Q: What does DFT-r2SCAN give for Ba2Ag2S2Se in C2/m?
A: The volume is 28.6 Å³/atom.

Task: estimate the DFT-PBEsol result for scandium arsenate (ScAsO4) in Cmmm (remark: doubtful: two programs disagree under PBEsol).
Answer: mean κ_lat (T = 300 K) 20.75 W/mK and mean κ_lat of the monoisotopic crystal at room temperature 20.76 W/mK

Task: estimate the DFT-r2SCAN result for V4CuZn in P4/mmm.
Answer: volume 13.0 Å³/atom

Q: What does DFT-HSE06 give for LaPt4Al3 in R-3m (ε_biax = +0.75% in the (11-20) plane)?
A: The calculated band gap Eg is 0.00 eV.

Task: estimate the DFT-PBEsol result for zinc hexafluorotitanate (ZnTiF6) in R-3 (remark: doubtful: two programs disagree under PBEsol).
Answer: volume 13.8 Å³/atom

Q: What does PET-MAD-S 1.6 (machine-learned potential) give for Mg4Cu2In in R-3m?
A: The volume is 18.4 Å³/atom.

Experimentally, unstrained TaCo3 (Pm-3m) has a volume of 12.36 Å³/atom (diffraction).
Task: estimate the PET-MAD-S 1.6 (machine-learned potential) result for L12 TaCo3 in Pm-3m (ε_biax = +0.75% in the (001) plane).
Answer: volume 11.8 Å³/atom

Task: estimate the PET-MAD-S 1.6+D3(BJ) (machine-learned potential) result for Cs2PdF3Cl in Amm2.
Answer: softest optical mode frequency at q = 0 (negative if unstable) 55.64 cm⁻¹

Task: estimate the DFT-r2SCAN result for ZrHfGe2O8 in Immm (P = 5 GPa).
Answer: a-axis lattice constant 6.078 angstrom, lattice constant b 6.462 angstrom, lattice constant c 6.604 angstrom, D_calc 6.952 g/cm3, mean nearest-neighbour (NN) spacing 1.919 angstrom and average of the 6 shortest interatomic distances from the Hf site 2.055 angstrom

Q: What does SevenNet-l3i5 (machine-learned potential) give for Zr4V2C3 in P31m?
A: The volume is 15.3 Å³/atom.

Q: What does PET-OMat-S (machine-learned potential) give for Ir2PtNi in I-4m2 (ε_biax = -0.75% in the (001) plane)?
A: The volume is 13.8 Å³/atom.

Task: estimate the DFT-r2SCAN result for RuCuAl6 in Fm-3m.
Answer: bulk elastic modulus 134 GPa

In experiments on CuInSe2 (I-42d) at ambient pressure, the thermal conductivity is 4.6 W/(m K) (300 K). In experiments on CuInSe2 (chalcopyrite, I-42d) at ambient pressure, the thermal conductivity is 3.7 W/(m K) (300 K).
Task: estimate the PET-OMat-S (machine-learned potential) result for chalcopyrite copper indium diselenide in I-42d (P = 1 GPa).
Answer: mean κ_lat (T = 300 K) 5.762 W/mK, κL (⊥ c, 300 K) 5.693 W/mK, c-axis lattice thermal conductivity at room temperature 5.900 W/mK and mean κ_lat of the monoisotopic crystal at room temperature 5.796 W/mK

Q: What does optPBE-vdW give for Pd3Pt2AuIn6 in Immm (remark: doubtful)?
A: The mixing enthalpy with respect to Fm-3m PdPtIn2 and Fm-3m PdAuIn2 is -1.330 meV atom⁻¹.

Q: What does DFT-HSE06 give for PdNiCl6 in R-3 (remark: not the ground state)?
A: The calculated band gap Eg is 1.81 eV.

Task: estimate the DFT-r2SCAN result for BeZnS2 in R3m (ε_biax = +1.6% in the (0001) plane).
Answer: a-axis lattice constant 3.688 angstrom, lattice constant c 17.73 angstrom, D_calc 3.304 g/cm3, mean nearest-neighbour (NN) spacing 2.174 angstrom, shortest Zn nearest-neighbour distance 2.298 angstrom and longest Zn bond length in the first coordination shell 2.321 angstrom

Task: estimate the r2SCAN+rVV10 result for WTlOI4 in C2/m.
Answer: formation energy -0.96 eV/atom

Task: estimate the DFT-r2SCAN result for Rb2MgSiO4 in I-42m.
Answer: electron effective mass 0.42 m_e

Task: estimate the PBEsol+U result for LaFeF6 in Fm-3m.
Answer: largest local magnetic moment (spin contribution) 4.522 μB

Experiment gives unstrained InTaO4 (P2/c) a highest zone-centre phonon of 829 cm⁻¹ (powder, Raman scattering).
Task: estimate the MACE-MPA-0+D3(BJ) (machine-learned potential) result for indium tantalate (InTaO4) in I41/a (cell parameters taken from BiTaO4) (remark: without LO-TO splitting).
Answer: highest optical phonon frequency at Γ 723 cm⁻¹

Task: estimate the DFT-PBEsol result for Mg4Cd3O7 in I4/mmm.
Answer: electron effective mass 0.29 m_e

In experiments on unstrained AlAs (cubic, F-43m), the band gap is 2.16 eV (indirect).
Task: estimate the M11 result for aluminum arsenide (AlAs) in P42/mnm (uniaxial strain ∥ [110]: -3.6%, transverse dimensions constant).
Answer: calculated band gap Eg 6.03 eV

Q: What does MACE-MPA-0+D3(BJ) (machine-learned potential) give for Tl2Ga2S3Te in P3m1?
A: The volume is 27.2 Å³/atom.

Q: What does DFT-r2SCAN give for Sc3InAlN5 in I4mm?
A: The softest optical mode frequency at q = 0 (negative if unstable) is -143.0 cm⁻¹.

Task: estimate the r2SCAN+SOC result for Ti2NbSi2 in P4/mbm (+1.5% uniaxial strain along [110]).
Answer: volume 15.4 Å³/atom

Task: estimate the PET-OMat-S (machine-learned potential) result for AuMgBi in C2/m (on the lattice of AgMgBi) (remark: without LO-TO splitting).
Answer: highest optical phonon frequency at Γ 239 cm⁻¹

Q: What does DFT-r2SCAN give for InAl3As4 in Pmm2 (remark: without LO-TO splitting)?
A: The highest optical phonon frequency at Γ is 378 cm⁻¹.

Q: What does vdW-DF2 give for ZrRuCoAl in F-43m?
A: The volume is 15.6 Å³/atom.

Q: What does DFT-r2SCAN give for Ag8BC3 in Pm-3m?
A: The calculated band gap Eg is 0.00 eV.

Q: What does DFT-r2SCAN give for Rh2ZnAl in Fm-3m?
A: The calculated band gap Eg is 0.00 eV.

Q: What does DFT-PBEsol give for Mg2ZnCdSn2O8 in Imm2?
A: The modulus of rigidity (Hill average) is 57.09 GPa, the E_VRH is 150.7 GPa, the polycrystalline Poisson's ratio ν (Hill average) is 0.320, the polycrystalline P-wave velocity is 6.096 km/s and the transverse sound velocity vt of the polycrystalline aggregate is 3.138 km/s.

Q: What does DFT-r2SCAN give for BaB2ZrS3O3 in P1?
A: The electron effective mass is 2.29 m_e.